{"formula": "LaPd₅Sn₂", "sg": "I4/mmm, no. 139", "xc": "PBEsol", "calculated bandgap [eV]": 0.0}
{"formula": "RbNiPF₆", "sg": "P3, no. 143", "xc": "PBEsol", "V/N [A^3/atom]": 18}
{"formula": "RbSr₂O₆At", "sg": "R3̄, no. 148", "xc": "r2SCAN", "εs": 9}
{"formula": "ordered AlP₀.₄As₀.₆", "sg": "I4̄m2, no. 119", "case": "at 3 GPa", "xc": "r2SCAN+D4", "εs": 10}
{"formula": "TaNbMo2C2", "sg": "P3m1", "xc": "HSEsol", "calculated bandgap [eV]": 0.0}
{"formula": "BeZn₃S₄", "sg": "P4̄m2, no. 115", "xc": "r2SCAN+D3(BJ)", "V/N [A^3/atom]": 18}
{"formula": "A15 trichromium silicide", "xc": "PBEsol+DMFT", "largest paramagnetic-state d-shell local moment at long times [Bohr magnetons]": 0.145, "largest instantaneous d-shell moment m_inst [Bohr magnetons]": 1.922, "quasiparticle mass renormalisation": 1.242}
{"formula": "Pb₅C₄Ge", "sg": "Cm, no. 8", "xc": "PET-OMAD-S (machine-learned potential)", "GH [GPa]": 38.80, "modulus of elasticity (Hill average) [GPa]": 99.35, "ν (Hill average)": 0.280, "vL (polycrystal) [km/s]": 3.678, "polycrystalline shear wave velocity [km/s]": 2.032, "θD from the mean sound velocity [K]": 246.6}
{"formula": "Mg₃BN₃ (magnesium boronitride)", "sg": "P6₃/m, no. 176", "xc": "PBEsol", "vL (polycrystal) [km/s]": 9.407, "polycrystalline shear wave velocity [km/s]": 5.573, "θD from the mean sound velocity [K]": 850.9}
{"formula": "In5As3SO2", "sg": "Pmm2", "xc": "SevenNet-l3i5 (machine-learned potential)", "incompressibility [GPa]": 35}
{"formula": "Ag₂Cu", "sg": "I4/mmm, no. 139", "xc": "r2SCAN", "resistivity ρ at 300 K [μΩ·cm]": 2}
{"formula": "V4CP2N", "sg": "P-3m1", "xc": "HSE06", "calculated bandgap [eV]": 0.0}
{"formula": "ordered Mg₀.₂₅Zn₀.₇₅SiAs₂", "sg": "P1, no. 1", "xc": "PBEsol", "wavenumber of the lowest-lying optical phonon at the Brillouin zone centre (negative if imaginary) [cm-1]": 55.76}
{"formula": "Cu₃AsSe₄", "sg": "P4̄3m, no. 215", "case": "at 0.5 GPa", "xc": "LAK", "electronic DOS in a window of about ±0.2 eV centered on the Fermi energy [states/eV per atom]": 0.369}
{"formula": "Sr₂SI₂", "sg": "R3̄m, no. 166", "xc": "vdW-DF-cx", "calculated bandgap [eV]": 2.9}
{"formula": "MgPbBeSnTe₄", "sg": "P2/m, no. 10", "xc": "PBEsol", "GH [GPa]": 24.60, "modulus of elasticity (Hill average) [GPa]": 63.63, "ν (Hill average)": 0.293, "vL (polycrystal) [km/s]": 3.548, "polycrystalline shear wave velocity [km/s]": 1.919, "θD from the mean sound velocity [K]": 212.5}
{"formula": "CdGa2GeO6", "sg": "P-3m1", "xc": "SevenNet-l3i5+D3(BJ) (machine-learned potential)", "V/N [A^3/atom]": 12}
{"formula": "TiZrWN₃", "sg": "P6̄, no. 174", "xc": "HSE06", "electronic DOS in a window of about ±0.2 eV centered on the Fermi energy [states/eV per atom]": 0.352}
{"formula": "LaScPt2Zn", "sg": "I-4m2", "xc": "PBEsol", "V/N [A^3/atom]": 20}
{"formula": "PbMg₃TeSSe₂", "sg": "Cm, no. 8", "xc": "evGW0@PBEsol", "calculated bandgap [eV]": 2.9}
{"formula": "Y₂CoGe", "sg": "Amm2, no. 38", "xc": "PET-OMat-S (machine-learned potential)", "GH [GPa]": 26.52, "modulus of elasticity (Hill average) [GPa]": 70.93, "ν (Hill average)": 0.337, "vL (polycrystal) [km/s]": 4.253, "polycrystalline shear wave velocity [km/s]": 2.107, "θD from the mean sound velocity [K]": 253.2}
{"formula": "Zr₄Fe₂Pd₂Bi₃Sb", "sg": "C2, no. 5", "case": "on the lattice of Zr4Fe2Ni2Bi3Sb", "xc": "r2SCAN", "remark": "without LO-TO splitting", "highest-frequency Γ mode without LO–TO splitting [cm-1]": 263}
{"formula": "K₂AgSbO₄", "sg": "I4̄, no. 82", "case": "+1% biaxial strain in the (001) plane", "xc": "vdW-DF3-opt2", "strain energy Es [meV per atom]": 0.761, "average in-plane stress (σxx + σyy)/2 (tensile > 0) [GPa]": 0.812}
{"formula": "LiO (dilithium peroxide)", "sg": "P6̄m2, no. 187", "experimental value": "LiO (P63/mmc): volume 8.47 Å³/atom (diffraction)", "xc": "HSE06", "V/N [A^3/atom]": 8}